First-principles data

With r2SCAN, we obtain for the (20-1) surface plane of Zr2TiN2 in No. 12 a work function φ of 2.97 eV.

With r²SCAN+U, we obtain for CuFeF6 in No. 155 a stabilisation energy of the lowest-energy order found (collinear or non-collinear) with respect to the candidate's own magnetic order of 0.0 meV per magnetic atom, an energy lowering due to spin noncollinearity with the structure frozen of 0.0 meV per magnetic atom, a noncollinear stabilization energy relative to the most stable collinear configuration of 0.0 meV per magnetic atom, an E(lowest coplanar or collinear) − E(noncoplanar) of 0.0 meV per magnetic atom, an energy of the FM state above the lowest magnetic order (collinear or noncollinear) of 176 meV per magnetic atom and a magnetisation μ₀M with spins free to rotate of 0.00 T.

With r2SCAN, we obtain for ScZrN in R3m a mass density of 5.33 g/cm3, a decomposition energy (negative if stable) of 43 meV/atom, a cohesion energy of 6.25 eV atom⁻¹ and a density of states at the Fermi energy of 0.40 per eV per atom.

With r2SCAN, we obtain for CdFe2Te4 in No. 4 a maximum local moment m_max of 3.36 μB, a spontaneous magnetization of 0.00 T and a lowest energy among non-FM spin configurations, referenced to FM of -281 meV per magnetic atom.

Calculations on Ta4O5 in No. 137 with r2SCAN yield a shear modulus G of 139 GPa and an elastic modulus (E) of 356 GPa.

Calculations on Ag3GaI4 in Cm (compare: mixture) with LDA yield a LDA equilibrium volume of 30.92 Å^3/atom and a LDA formation energy of -0.153 eV atom⁻¹.

In experiments on ZrH2 (I4/mmm), the bulk modulus is 119 GPa (body-centred tetragonal, powder, synchrotron X-ray diffraction in diamond anvil cell). With r2SCAN, we obtain for ε-ZrH2 in No. 139 a B_0 of 138 GPa.

With r2SCAN, we obtain for YTiN2 in No. 194 a magnetization M of 0.00 μ_B/atom.

With r2SCAN, we obtain for Li4CaF6 in No. 123 an average volume per atom of 9.7 Å^3/atom.

With r2SCAN, we obtain for Co3Cu2H3 in No. 139 a mass density of 8.04 g/cm3, a decomposition energy (negative if stable) of 102 meV/atom, a cohesion energy of 3.52 eV atom⁻¹ and a density of states at the Fermi energy of 0.18 per eV per atom.

As measured, NbP2 (C2/m) has a density of 5.392 g/cm³ (X-ray). Calculations on NbP2 in No. 12 with r2SCAN yield a mass density of 5.33 g/cm3, a decomposition energy (negative if stable) of -26 meV/atom, a cohesion energy of 5.17 eV atom⁻¹ and a density of states at the Fermi energy of 0.04 per eV per atom.

With optB86b-vdW, we obtain for CuBi in No. 14 an average volume per atom of 22.9 Å^3/atom.

Calculations on the (11-20) surface plane of TiTa2W2B4C3 in No. 187 with PBEsol yield a work function φ of 4.65 eV.

With r2SCAN, we obtain for Ca3Sc in No. 123 a magnetization M of 0.00 μ_B/atom.

With r2SCAN, we obtain for Ni2AlZr2N5 in No. 38 a mass density of 6.05 g/cm3, a decomposition energy (negative if stable) of 211 meV/atom, a cohesion energy of 5.78 eV atom⁻¹ and a density of states at the Fermi energy of 0.24 per eV per atom.

With r2SCAN, we obtain for Li3O in No. 129 an average volume per atom of 11.1 Å^3/atom.